Calculated properties

Q: What does r²SCAN give for infinite-layer LaNiO2?
A: The magnetic moment per atom is 0.00 μB per atom.

Task: estimate the r²SCAN+rVV10 result for hexagonal TaMo4ReS12 (No. 174).
Answer: magnetic moment per atom 0.00 μB per atom

Task: estimate the r²SCAN+rVV10 result for HgTiNbAsS2 (R3m).
Answer: magnetic moment per atom 0.00 μB per atom

Task: estimate the r²SCAN result for monoclinic Li4GaAl3O8 (No. 5).
Answer: magnetic moment per atom 0.00 μB per atom

Q: What does r²SCAN give for tetragonal Mn2Pd3Pb (No. 129)?
A: The magnetic moment per atom is 0.00 μB per atom.

In experiments on CrCl3 (R-3), the saturation moment per atom is 0.75 μB (rhombohedral low-temperature phase, in a saturating field, 2 K, magnetization).
Task: estimate the r²SCAN+U+rVV10 result for rhombohedral CrCl3 (remark: the magnetic order is undecided).
Answer: magnetic moment per atom 0.75 μB per atom

Q: What does HSE06 give for tetragonal LuPaO4 (No. 141)?
A: The magnetic moment per atom is 0.00 μB per atom.

Q: What does r²SCAN give for monoclinic HfSiO4 (No. 14)?
A: The magnetic moment per atom is 0.00 μB per atom.

Task: estimate the r²SCAN+rVV10 result for tetragonal Ti2HSe (No. 129).
Answer: magnetic moment per atom 0.00 μB per atom

Task: estimate the r²SCAN result for tetragonal Ni23CuSn4Ge2TeSe3 (No. 99) (remark: the magnetic order is undecided).
Answer: magnetic moment per atom 0.01 μB per atom

Task: estimate the r²SCAN+rVV10 result for LiZn4Ga (P21/m).
Answer: magnetic moment per atom 0.00 μB per atom

Q: What does r²SCAN give for monoclinic Li2CaLuMgGaN4 (No. 11)?
A: The magnetic moment per atom is 0.00 μB per atom.